Simulation summary

Crystal; Symmetry; System; Theory; Remark; Average volume per atom [Å³ per atom]; measured
ordered Na₀.₇₅Li₀.₂₅I; R-3m, rhombohedral; -; PBE+D3(BJ); -; 30.6; -
CsCuVN₂; P-4m2, tetragonal; -; GGA-PBEsol; -; 16.7; -
spinel CdY2Se4; Fd-3m; -; r2SCAN meta-GGA; -; 28.9; -
wurtzite BeTe; -; -; RPBE; -; 23.4; -
Co₄Pd; Cmcm, orthorhombic; -; GGA-PBE; -; 11.9; -
Ag₃Cu₃Sn₂; Pmm2, orthorhombic; ε_biax = -3% in the (001) plane; PET-OMat-S (machine-learned potential); -; 16.9; -
Ni₄B₃; C2/c, monoclinic; -; GGA-PBEsol; -; 8.3; volume = 8.52 Å³/atom (diffraction)
In₂GaN₃; Cm, monoclinic; -; GFN1-xTB (tight binding); -; 15.7; -
NiWF₆; R-3, rhombohedral; -; PW91; doubtful; 13.6; -
MnNi₂SnS₆; Cm, monoclinic; ε_biax = +1.5% in the (001) plane; rev-vdW-DF2; -; 17.3; -
CuGaSSe; P-6m2, hexagonal; -; PBE+D3(BJ); -; 20.2; -
ordered In₀.₈Ga₀.₂Sb; R3m, rhombohedral; -; GGA-PBEsol; -; 33.4; -
Ca₆MnN₅; P6₃/mcm, hexagonal; nonmagnetic calculation; GGA-PBEsol; -; 16.6; -
CoNi₃Si₈; Pm-3m, cubic; ε_biax = +1.5% in the (001) plane; GFN1-xTB (tight binding); -; 14.6; -
Sr₂TiZnO₆; P4/mmm, tetragonal; -; GGA-PBE; -; 12.6; -
Be₃La₂P₄; P-6m2, hexagonal; -; PBE+D3; -; 21.8; -
TiVO4; I-4m2; started as Pmn21; MACE-MPA-0 (machine-learned potential); -; 11.6; -
Pb₂TiSnO₆; Pmm2, orthorhombic; ε_biax = -2.4% in the (001) plane; SevenNet-0 (machine-learned potential); doubtful: it relaxed to a cell whose proportions differ from the given one's by over 8%; 15.1; -
PdPtSi₂; Pmn2₁, orthorhombic; -; GGA-PBEsol; -; 14.7; -
TiTaGe₂; Amm2, orthorhombic; -; DFT-LDA; -; 15.9; -
NiAs-type PtSn; -; under uniaxial strain of -3% in the [11-20] direction; r2SCAN meta-GGA; -; 20.2; unstrained PtSn (P63/mmc): volume = 19.91 Å³/atom (diffraction)
NaZn₄Bi₂; R-3m, rhombohedral; -; GGA-PBEsol; -; 22.5; -
KRbInNaCl₆; F-43m, cubic; -; GGA-PBEsol; -; 27.9; -
ordered PbZr₀.₅Hf₀.₅O₃; P4mm, tetragonal; -; MACE-MPA-0 (machine-learned potential); -; 14.9; -